First-principles data

At the DD-RSH-CAM with spin-orbit coupling level, Cu3In2AlO6 (C2/m) shows a calculated excess of the least direct gap over the band gap by DD-RSH-CAM of 0.06 eV.
According to LDA, the (0001) ordered U2W0.5Mo0.5 surface (P6/mmm) has a work function of 4.20 eV.
According to perturbation theory (r²SCAN), Sc2SeS2 (Immm) has an electronic permittivity, as AMSET was given it of 7.6.
According to r²SCAN+rVV10, GaAlSe3 (P-3m1) has a formation energy of -0.82 eV per atom.
At the GGA-PBEsol level, the (11-1) surface of Y4ZrRh2N (C2/c) shows a surface energy of 1.41 J/m².
According to GGA-PBEsol, the (01-13) Ba2LaAs2Cl surface (P-3m1) has a surface energy of 0.42 J/m².
At the Boltzmann equation in the hybrid HSE06 level, AlV3O6F2 (C2/m) shows a share of the lattice thermal conductivity that is tunnelling between modes at 300 K by the Boltzmann equation in HSE06 of 1.57 % and a mean width of the phonons, as a share of their frequency, in HSE06 at 300 K of 0.9 %.
At the r²SCAN, harmonic level, Sm4MgGa6Al6 (Im-3m) shows a lowest optical phonon at Γ (negative if imaginary) by r2SCAN of 78 cm⁻¹, a highest phonon at Γ without the LO shift by r2SCAN of 275 cm⁻¹, a lowest phonon among the waves that double the cell (negative if imaginary) by r2SCAN of 55 cm⁻¹, a most imaginary phonon (negative, or 0 if there is none) by r2SCAN of 0 cm⁻¹, a top of the phonon spectrum by r2SCAN of 275 cm⁻¹ and a mean phonon frequency by r2SCAN of 167 cm⁻¹.
At the r²SCAN+rVV10 level, Li4In11Sb (I4/mmm) shows a density of 6.40 g/cm³, an energy above competing phases of 49 meV/atom, a cohesive energy of 2.59 eV/atom and a states at Fermi level of 0.35 per eV per atom.
According to r²SCAN, Zr3B2N2 (P-6m2) (spin-orbit: if heavy) has a resistivity at 300 K of a square wire 8 nm wide in r2SCAN, with any correction for spin-orbit coupling of 34.3 μΩ cm.
According to r²SCAN+rVV10, Cs2BiSb (P212121) (temperature: 300) has a lattice thermal conductivity in its best direction at 300 K by the Boltzmann equation in r2SCAN of 0.30 W/(m K), a mean lattice thermal conductivity with one isotope of each element at 300 K by the Boltzmann equation in r2SCAN of 0.23 W/(m K), a share of the heat-carrying phonons' scattering that is by four-phonon collisions at 300 K by the Boltzmann equation in r2SCAN of 16.0 %, a free path beyond which half of the heat is carried at 300 K by the Boltzmann equation in r2SCAN of 4.0 nm, a lattice thermal conductivity along a at 300 K by the Boltzmann equation in r2SCAN of 0.18 W/(m K) and a lattice thermal conductivity along b at 300 K by the Boltzmann equation in r2SCAN of 0.30 W/(m K).
At the r²SCAN level, the (001) AgCu2PSe4 surface (I-42m) shows a surface energy of 0.30 J/m².
According to r²SCAN, the (10-10) surface of MgBe25Te26 (P3) has a surface energy of 0.39 J/m².
At the r²SCAN+rVV10 level, the (010) Li2Sn(OH)6·2H2O surface (P21/c) shows a surface energy of 0.30 J/m².
According to r²SCAN, the (01-18) TiTaRe2 surface (R-3m) has a surface energy of 3.27 J/m².
According to HSE, KBeN (I4/mmm) has a calculated least direct gap of 2.07 eV.
At the r²SCAN level, Cu3HfO4 (C2/m) shows a largest atomic moment of 0.60 μB, a magnetisation of 0.00 T and a lead of parallel spins over the best other order of -11 meV per magnetic atom.
At the r²SCAN level, ZnSi2Se (R3m) shows a bulk modulus of 77 GPa.
According to r²SCAN+rVV10, Tl2Pd3PtTe6 (P-3m1) has a calculated band gap of 0.00 eV.
In the lab, ThSiO4 (I41/amd) shows a formation enthalpy of -2144 kJ/mol (powder, 298 K, oxide melt solution calorimetry). At the r²SCAN level, ThSiO4 (I41/amd) shows a formation energy of -3.63 eV per atom.
According to r²SCAN, ZnMn3O7 (P63) (remark: the magnetic order is undecided) has a magnetic moment of 0.82 μB per atom.
At the HSE level, ZnSnN2 (Pmc21) shows a calculated least direct gap of 1.31 eV.
According to r²SCAN, FeSi-type manganese monosilicide has a mean linear thermal expansion at 300 K in the full quasi-harmonic approximation by r2SCAN of 9.9 10⁻⁶/K and a share of the positive part of the expansion at 300 K that modes with a negative Grüneisen parameter cancel, by r2SCAN of 0.00 %.
At the r²SCAN level, pyrite-type MgSe2 (Pa-3) shows a volume of 22.6 Å³ per atom.